At the DFT-PBEsol level, FeCo7 in P-6m2 (+0.8% biaxial strain in the (0001) plane) shows an atomic volume of 10.5 Å3/atom. In the lab, PbCsI3 (Pnma) shows a volume of 44.51 Å³/atom (295 K, diffraction). According to vdW-DF, alpha-PbCsI3 has an atomic volume of 54.4 Å3/atom. According to GFN1-xTB (tight binding), AlGaIn2N4 in Cm (+2.4% (001) biaxial strain) has an atomic volume of 15.2 Å3/atom. As measured, unstrained AlTi4N3 (P63/mmc) has a volume of 11.33 Å³/atom (diffraction). At the WC level, AlTi4N3 in P63/mmc (+1% (0001) biaxial strain) shows an atomic volume of 11.3 Å3/atom. At the DFT (r2SCAN) level, Ti3Ta3C4Si2 in P3m1 shows an atomic volume of 12.4 Å3/atom. According to r2SCAN+D3(BJ), Zr2HfS6 in P-3m1 has an atomic volume of 22.5 Å3/atom. According to DFT-PBEsol, ZrHfO4 in Cmmm has an atomic volume of 12.5 Å3/atom. Measurements on unstrained MgGeO3 (C2/c) find a volume of 10.88 Å³/atom (293 K, diffraction). At the DFT (LDA) level, clinopyroxene MgGeO3 in C2/c (+2.4% uniaxial strain along [001]) shows an atomic volume of 10.8 Å3/atom. According to MACE-MPA-0 (machine-learned potential), TiHf2O6 in Immm (at a pressure of 8 GPa) has an atomic volume of 10.1 Å3/atom. According to DFT-PBEsol, TaNb3O8 in Cmmm (-1% biaxial strain in the (001) plane) has an atomic volume of 11.6 Å3/atom. According to DFT-PBEsol, Al2YLaO6 in I-42m (at a pressure of 1.5 GPa) has an atomic volume of 10.3 Å3/atom. At the PET-OMat-S (machine-learned potential) level, Al6GaSb7 in I-4m2 (-0.5% (001) biaxial strain) shows an atomic volume of 30.0 Å3/atom. At the DFT (r2SCAN) level, Sn3N4 in P31c shows an atomic volume of 16.9 Å3/atom. At the MACE-MPA-0 (machine-learned potential) level, FeGe2 in Fmmm (at 10 GPa) shows an atomic volume of 13.5 Å3/atom. According to DFT-PBEsol, SnNi2Co2Ge in P3m1 has an atomic volume of 12.3 Å3/atom. Experimentally, AgSc (Pm-3m) has a volume of 19.86 Å³/atom (diffraction). At the LAK level, B2 AgSc in Pm-3m shows an atomic volume of 21.2 Å3/atom.